Calculated properties

chromium mononitride (P6̄m2, #187); PBEsol; cell volume per atom 7.8 A^3/atom; vs lab value: CrN (Fm-3m): volume 8.92 Å³/atom (diffraction)
FePdRhGe (F4̄3m, #216); r2SCAN (remark: without LO-TO splitting); highest-frequency Γ mode without LO–TO splitting 208 1/cm
TiMoCu (P4/nmm, #129), +1.5% biaxial strain in the (100) plane, other dimensions held; LAK; electronic DOS in a window of about ±0.2 eV centered on the Fermi energy 0.477 states/eV per atom
KC₂S₂ (I4/mmm, #139); r2SCAN+D3(BJ); calculated band gap 1.76 eV
Sr₂SCl₂ (P3̄m1, #164); PET-OMAD-S+D3(BJ) (machine-learned potential) (remark: without LO-TO splitting); highest-frequency Γ mode without LO–TO splitting 226 1/cm
B₃AlP₂Sb₂ (P3m1, #156); HSE06; calculated band gap 0.63 eV
YScC (P2/m, #10); HSE06; electronic DOS in a window of about ±0.4 eV centered on the Fermi energy 0.464 states/eV per atom; highest zone-center phonon frequency of the computed cell 554.3 1/cm; energy relative to the composition-weighted average of Y₂C and Sc₂C in their R3̄m forms 26.31 meV/atom
half-Heusler ScPdSb (F-43m), +1% biaxial strain in the (001) plane; r2SCAN; cell volume per atom 21.5 A^3/atom